cubic TaO (tantalum oxide) (Pm-3m) / DFT (LDA) / volume per atom: 12.0 Å^3/atom; vs experiment: TaO (Fm-3m): volume = 10.50 Å³/atom (diffraction)
orthorhombic Sr2PdO3 (strontium palladium oxide) (Immm) / SevenNet-l3i5 (machine-learned potential) / volume per atom: 15.6 Å^3/atom; vs experiment: volume = 15.05 Å³/atom (diffraction)
NaCl-type YS / DFT-PBEsol / volume per atom: 20.3 Å^3/atom; vs experiment: volume = 20.65 Å³/atom (diffraction)
rock-salt SrS (Fm-3m), +3% biaxial strain in the (111) plane / DFT (LDA) / volume per atom: 26.6 Å^3/atom; vs experiment: unstrained SrS (Fm-3m): volume = 27.26 Å³/atom (diffraction)
A15 IrV3 (Pm-3n) / MACE-MPA-0 (machine-learned potential) / volume per atom: 13.4 Å^3/atom; vs experiment: volume = 13.70 Å³/atom (diffraction)
B11 AgZr, pressure: 9 GPa / DFT (r2SCAN) / volume per atom: 18.7 Å^3/atom; vs experiment: AgZr (P4/nmm) at ambient pressure: volume = 19.85 Å³/atom (diffraction)
rock-salt ZrC / DFT-PBE / volume per atom: 13.0 Å^3/atom; vs experiment: volume = 12.98 Å³/atom (298 K, diffraction)
tetragonal intermetallic Hf2Au (I4/mmm) / PET-OMAD-S (machine-learned potential) / volume per atom: 19.8 Å^3/atom; vs experiment: volume = 20.19 Å³/atom (diffraction)
zinc-blende CdSe (F-43m) / DFT-PBEsol / volume per atom: 28.2 Å^3/atom; vs experiment: CdSe (P63mc): volume = 28.05 Å³/atom (diffraction)
zinc-blende InP (F-43m), at 2 GPa / PBEsol+SOC / volume per atom: 24.7 Å^3/atom; vs experiment: InP (F-43m) at ambient pressure: volume = 25.03 Å³/atom (diffraction)
Be4Te3Se (P-43m) / PET-OMAD-S+D3(BJ) (machine-learned potential) / volume per atom: 20.0 Å^3/atom
hexagonal LiNbO2 (lithium niobium oxide) (P63/mmc), (0001) in-plane biaxial strain of -0.75% / PET-MAD-S 1.6 (machine-learned potential) / volume per atom: 9.4 Å^3/atom; vs experiment: unstrained LiNbO2 (P63/mmc): volume = 9.66 Å³/atom (diffraction)